Simulation summary

thallium copper osmium oxide TlCuOsO5 (C2/c, #15) by r2SCAN -> volume 14 Å³ per atom
lanthanum rhodium phosphide LaRh2P2 (I4/mmm, #139) by r2SCAN -> volume 17 Å³ per atom
C4H6HgN8 (I41/a, #88) by r2SCAN+rVV10 -> volume 11 Å³ per atom; vs expt.: volume 11.12 Å³/atom (298 K, diffraction)
sodium uranium sulfide Na2U2S5 (Cmce, #64) by r2SCAN -> volume 22 Å³ per atom
intermetallic LaMgPt2Al2 (P-3m1, #164) by r2SCAN -> volume 20 Å³ per atom
intermetallic In5Sn2Bi5 (C2/m, #12) by r2SCAN+rVV10 -> volume 29 Å³ per atom
intermetallic MgZrTi (Cmcm, #63) by r2SCAN -> volume 21 Å³ per atom
AgHg2InBr4 (P1) by r2SCAN+rVV10 -> volume 31 Å³ per atom
NaV3(PO4)3 (Ima2) by r2SCAN+U -> volume 12 Å³ per atom; vs expt.: NaV3(PO4)3 (Imma): volume 11.77 Å³/atom (diffraction)
platinum zinc boride Pt8ZnB2 (C2/m, #12) by r2SCAN -> volume 14 Å³ per atom
KRhRuCl6 (P312) by r2SCAN+rVV10 -> volume 25 Å³ per atom
francium mercury iodide Fr2Hg3I8 (Cm, #8) by r2SCAN+rVV10 -> volume 45 Å³ per atom